Calculated properties

We ran DFT-LDA on a S-for-B substitution in Al1 B4 Mo1 (space group Immm) (substitution level 1/16) (remark: doubtful: it includes the strain energy of another functional's geometry) and found that its substitution energy E_sub is 3.47 eV.
We ran DFT-LDA on an As-for-S substitution (site 2 of 5) in ordered PbS0.625Se0.375 (space group Pm) (substitution level 1/10) (remark: doubtful: it includes the strain energy of another functional's geometry) and found that its substitution energy E_sub is 1.63 eV.
We ran HSE06 hybrid DFT on a neutral Te interstitial in Cd5 Hg1 Se4 Te2 (space group Cm) (periodic cell with 36 atoms) and found that its maximum host-atom displacement Δr_max is 1.842 Å.
When a vanadium-for-S substitution in ordered Ba0.5Sr0.5SO4 (space group P-3m1) (substitution level 1/6) is calculated with r2SCAN meta-GGA, the net μ_spin per cell is 1 μB and the maximum atom-resolved spin moment is 0.290 μB.
When B2 BeCu(110) surface (d_slab = 9.4 Å) is calculated with GGA-PBEsol, the surface energy per unit area is 2.07 J m⁻².
When zircon-type scandium orthoarsenate (space group I4_1/amd) is calculated with SCAN (remark: doubtful: it includes the strain energy of another functional's geometry), the E_f is -2.53 eV per atom.
We ran GGA-PBEsol on F4 Fr5 H1 (space group I4/m) and found that its calculated E_g (direct) is 3.283 eV.
We ran r2SCAN meta-GGA on a neutral Bi interstitial in Bi1 Cu1 Mo2 O8 (space group P1) (periodic cell with 36 atoms) and found that its net μ_spin per cell is 1 μB.
When the (10-10) surface of AuNiBi2 (space group P-3m1) (11.3 Å film) is calculated with r2SCAN meta-GGA, the average nearest-neighbor distance is 2.703 Å, the film thickness (nucleus to nucleus) is 9.804 Å and the closest atom–atom distance is 2.688 Å.
We ran r2SCAN meta-GGA on a neutral vacancy on the Mo sublattice (site 2 of 2) in C4 Mo2 Ta1 W1 (space group P3m1) (periodic cell with 32 atoms) and found that its density of electronic states g(E) within roughly 0.4 eV on either side of the Fermi level is 0.314 states/eV per atom.
When Cs2TeCl6 (Fm-3m) is measured, the optical gap is 2.51 eV (powder, optical absorption edge). We ran PBE0@PBE on vacancy-ordered double perovskite cesium hexachlorotellurate(IV) and found that its calculated width of the largest electronic gap close to E_F is 4.203 eV and its calculated occupied-unoccupied gap is 4.203 eV.
When a Pt-for-Au substitution in Au1 Ba2 (space group I4_1/amd) (substitution level 1/8) is calculated with HSE06 hybrid DFT, the density of electronic states g(E) within roughly 0.4 eV on either side of the Fermi level is 0.686 states/eV per atom.
We ran GGA-PBEsol on ordered Sn0.5Ge0.5Se0.125S0.125Te0.75 (space group Pm) (remark: doubtful: the gap is so narrow that the bands may be inverted) and found that its reciprocal of the direction-averaged inverse hole effective mass is 0.100 mₑ.
When Zr2Nb2Pd (space group I4/mmm) is calculated with mBEEF, the density of electronic states g(E) within roughly 0.4 eV on either side of the Fermi level is 0.882 states/eV per atom.
When ordered SnTe0.25S1.75 (space group P3m1) is calculated with SCAN+rVV10, the E_f is -0.43 eV per atom.
We ran r2SCAN meta-GGA on a Ga-for-Hg substitution (site 1 of 2) in ordered Mg0.25Hg0.75Te (space group I-42m) (substitution level 1/12) and found that its lattice parameter along the a axis is 6.545 Å, its lattice parameter c is 13.09 Å, its avg. dopant–NN distance (4 neighbors) is 2.708 Å and its volume change per atom is -0.018 %.
When Cu1 In1 S3 Sr1(010) surface (space group P2_1/m) (d_slab = 7.8 Å) is calculated with TASK, the conduction band minimum below the vacuum level is 2.33 eV.
We ran WC on F8 Fe2 Mn1 (space group I-42m) (remark: not the ground state; doubtful: the gap is so narrow that the bands may be crossed or inverted) and found that its calculated VBM–CBM gap is 0.07 eV.
When a Sr-for-Cs substitution in Cs2 F6 K1 Ni1 (space group Fm-3m) (substitution level 1/8) is calculated with r2SCAN meta-GGA, the density of electronic states g(E) within roughly 0.4 eV on either side of the Fermi level is 0.124 states/eV per atom, the spin polarization around the Fermi energy is -35.80 %, the net μ_spin per cell is 7 μB and the maximum atom-resolved spin moment is 2.018 μB.
We ran r2SCAN meta-GGA on In5 P1 S3 Sb2 (space group Pmm2) and found that its mean atomic volume is 31.4 Å³/atom.
When As1 Nb2 Ta1(110) surface (space group I-4) (d_slab = 14.5 Å) is calculated with optB88-vdW (remark: doubtful: it includes the strain energy of another functional's geometry), the surface energy per unit area is 1.83 J m⁻².
When a neutral Ta-on-Mo antisite (next to 1 Mo and 7 Ta) in Mo3 Ta4 (space group R-3m) (periodic cell with 28 atoms) is calculated with r2SCAN meta-GGA, the mean radial displacement of the defect's first coordination shell (positive outward) is 0.036 Å and the maximum host-atom displacement Δr_max is 0.045 Å.
We ran r²SCAN+D3(BJ) on Be1 S2 Zn1 (space group Pna2_1) and found that its calculated width of the largest electronic gap close to E_F is 4.026 eV and its calculated occupied-unoccupied gap is 4.026 eV.
We ran r2SCAN meta-GGA on Cd3 Cs1 Li1 O4 (space group Cm) and found that its shear sound speed (polycrystalline) is 2.104 km/s and its θ_D from elastic constants is 279.1 K.